Computed values

NbWO$_{4}$ (Cmmm) by GGA-PBEsol → cell volume per atom 11.3 Å³/atom
InTi$_{2}$S$_{4}$I (P4/mmm) by SevenNet-l3i5 (machine-learned potential) → cell volume per atom 27.0 Å³/atom
AlBAs$_{2}$ (P-6m2) by r²SCAN+D3(BJ) (remark: doubtful: it relaxed to a cell whose proportions differ from the given one's by over 8%) → cell volume per atom 23.0 Å³/atom
InGa2AlO6 (R3), +2% biaxial strain in the (0001) plane by SevenNet-0 (machine-learned potential) → cell volume per atom 10.7 Å³/atom
TaVWN$_{3}$ (Amm2), [001] axis strained uniaxially by +2.4% by PET-OMat-S (machine-learned potential) → cell volume per atom 10.2 Å³/atom
HfZrCoP (P21/m), -2.25% uniaxial strain along [100] by PET-OMat-S (machine-learned potential) → cell volume per atom 16.3 Å³/atom
AlGa$_{2}$P$_{3}$ (I-4m2) by GGA-PBEsol → cell volume per atom 20.2 Å³/atom
ZnHgSSe (R3m), (0001)-plane biaxial strain: +1% by PET-OMAD-S+D3(BJ) (machine-learned potential) → cell volume per atom 23.3 Å³/atom
TiIrO3 (R3c) by MACE-MPA-0 (machine-learned potential) → cell volume per atom 10.6 Å³/atom
PrFe$_{2}$GaP (I4mm) by DFT-LDA (remark: doubtful) → cell volume per atom 15.1 Å³/atom
PbHgTe2 (R-3m) by GGA-PBEsol → cell volume per atom 30.0 Å³/atom
lead(II) titanate (I4/mcm) by GGA-PBEsol → cell volume per atom 12.1 Å³/atom [measured: PbTiO3 (P4mm): volume = 12.67 Å³/atom (158 K, diffraction)]
ordered Ta$_{0.5}$Nb$_{0.5}$P (Pmm2), (001)-plane biaxial strain: -2% by GGA-PBEsol → cell volume per atom 15.2 Å³/atom
FePdNi$_{2}$ (Pmm2) by EAM (force field) → cell volume per atom 12.2 Å³/atom
HfIn (Pm-3m) by r²SCAN → cell volume per atom 21.5 Å³/atom
CdAlS$_{2}$Cl (P2/m) by DFT-LDA → cell volume per atom 21.6 Å³/atom
gallium(III) antimonide (Cmcm) by PBE+D3(BJ) → cell volume per atom 23.4 Å³/atom
ordered In$_{0.5}$Ga$_{0.5}$N (P3m1), [1-100] axis strained uniaxially by +1.5% by GFN1-xTB (tight binding) → cell volume per atom 15.1 Å³/atom
LaSc$_{3}$N$_{4}$ (Cmmm), ordered, space group P-1 by PET-OMAD-S (machine-learned potential) → cell volume per atom 12.9 Å³/atom
ordered CdSe$_{0.5}$Te$_{0.5}$ (P-4m2), (001)-plane biaxial strain: -2.4% by bond-order (force field) → cell volume per atom 30.0 Å³/atom
GaAlO3 (R3c), +1.6% biaxial strain in the (0001) plane by GGA-PBE → cell volume per atom 9.6 Å³/atom
3C-gallium monophosphide by GGA-PBE → cell volume per atom 20.8 Å³/atom [measured: volume = 20.24 Å³/atom (diffraction)]
cadmium metavanadate (Fm-3m) by GGA-PBE → cell volume per atom 11.5 Å³/atom [measured: CdV2O6 (C2/m): volume = 12.01 Å³/atom (diffraction)]
ScIn$_{2}$GaO$_{6}$ (R3), (0001)-plane biaxial strain: -1.2% by MACE-MPA-0 (machine-learned potential) → cell volume per atom 11.9 Å³/atom
WMo3N2 (P-4m2), P-4m2 order with 33% unlike pairs by PET-OMAD-S (machine-learned potential) → cell volume per atom 11.8 Å³/atom
VMo$_{4}$ (Fmmm), [100] axis strained uniaxially by -1.5% by GGA-PBE → cell volume per atom 15.2 Å³/atom
MnP-type NiSi (Pnma), +2.4% biaxial strain in the (001) plane by GGA-PBEsol → cell volume per atom 12.1 Å³/atom [measured: unstrained NiSi (Pnma): volume = 12.09 Å³/atom (diffraction)]
YAl$_{3}$InN$_{5}$ (Imm2) by SCAN → cell volume per atom 10.4 Å³/atom
aluminium (I4$_{1}$/amd) by GGA-PBE → cell volume per atom 19.1 Å³/atom [measured: Al (Fm-3m): volume = 16.41 Å³/atom (diffraction)]
TaWSe4 (P-6m2) by rVV10 → cell volume per atom 22.1 Å³/atom
YNbInC (P6$_{3}$mc) by r²SCAN → cell volume per atom 18.6 Å³/atom
Ge$_{2}$OF$_{5}$ (C2/m) by SevenNet-l3i5 (machine-learned potential) → cell volume per atom 12.0 Å³/atom